[HISS] Cu₂USi₂ (space group I4/mmm, no. 139): calculated bandgap energy = 0.00 eV; vs observed: band gap = 0 eV (a metal, no gap)